formula, symmetry, system, observed, theory, remark, result
LaLuAl2O6, No. 121, -, -, DFT (PBE), -, electron effective mass 0.64 m₀
ZB InP, -, ε_biax = +2% in the (001) plane, "unstrained InP (zincblende, F-43m): highest zone-centre phonon = 308.2 cm⁻¹ (4.2 K, quoted from earlier work)", PBE+D3(BJ), without LO-TO splitting, top zone-centre optical mode 293 cm^-1
AlBN2, No. 156, -1.2% uniaxial strain parallel to [0001], -, DFT (PBE), -, lowest optical phonon frequency at Γ (imaginary shown as negative) 307.3 cm^-1
phi-AgIn2, -, ε_biax = -0.8% in the (001) plane, -, PET-OMAD-S (machine-learned potential), -, E_strained − E_unstrained 0.671 meV per atom; average in-plane stress (tensile positive) -0.616 GPa
Nb3W3Co6Cu, No. 8, -, -, AM05, -, DOS near EF (about ±0.4 eV) 1.148 states/eV per atom
CuPt-ordered In2SbAs, R3m, +2.4% biaxial strain in the (0001) plane, -, DFT (PBEsol), -, E_strained − E_unstrained 10.33 meV per atom; average in-plane stress (tensile positive) 2.124 GPa
ordered Si0.5Ge0.5, No. 156, +0.5% uniaxial strain parallel to [1-100], -, GFN1-xTB (tight binding), -, E_strained − E_unstrained 0.187 meV per atom; uniaxial stress σ (positive in tension) 0.529 GPa
FeCl2, No. 12, -, "FeCl2 (hexagonal, R-3m): ordered moment = 4.4 μB (for Fe, neutron diffraction)", r2SCAN meta-GGA, not the ground state, maximum atom-resolved spin moment 3.483 μB
MgGe2HfO5, No. 156, -, -, r2SCAN+rVV10, -, mean atomic volume 15.0 Å3/atom
Cd2HgSSe2, No. 119, -, -, SevenNet-l3i5 (machine-learned potential), -, formation enthalpy -0.49 eV/atom
Zr2Nb3N5, R-3m, at 1.5 GPa, -, r2SCAN meta-GGA, -, mean atomic volume 11.2 Å3/atom
K2PtSeS, No. 47, ε_biax = -1.6% in the (001) plane, -, PET-OMat-S (machine-learned potential), -, lowest optical phonon frequency at Γ (imaginary shown as negative) 32.40 cm^-1
1T-TiSe2, No. 164, 6 GPa, -, DFT-LDA, without LO-TO splitting, top zone-centre optical mode 349 cm^-1
ordered Al0.5Ga0.5PSe4, No. 5, -, -, PBEsol0, -, calculated energy band gap 2.43 eV
Cs4V5O12, P-3m1, -, -, PBE+U, -, mean atomic volume 14.7 Å3/atom
rock salt MgS, No. 225, -1% uniaxial strain parallel to [001], -, DFT (PBEsol), -, E_strained − E_unstrained 0.776 meV per atom; uniaxial stress σ (positive in tension) -1.444 GPa
Sc2Pd2Pb, No. 127, -, -, DFT (PBEsol), -, lowest optical phonon frequency at Γ (imaginary shown as negative) 41.97 cm^-1
HfMoN2, No. 164, -, -, PET-MAD-S 1.6 (machine-learned potential), without LO-TO splitting, top zone-centre optical mode 493 cm^-1
MgZn5O6, No. 146, ε_biax = +1% in the (0001) plane, -, DFT (PBE), -, "calculated direct gap Eg,dir 1.122 eV"
GeBiSbTe4, -, "atomically thin sheet, isotropic in-plane strain of +4.8%", -, RPBE, doubtful, workfunction 5.49 eV
Li2SrMgP2O8, P-3, -, -, SevenNet-0 (machine-learned potential), -, mean atomic volume 11.1 Å3/atom
ordered Ca0.5Sr0.5SnO3, No. 123, 12 GPa, -, SCAN, -, electron effective mass 0.27 m₀
Cs2PdI2F4, No. 12, -, -, DFT (PBE), doubtful: the cell may not be fully relaxed, "calculated direct gap Eg,dir 0.638 eV"
ReRu, No. 166, -, -, DFT-LDA, doubtful: it includes the strain energy of another functional's geometry, E − E(P3m1) 118.2 meV per atom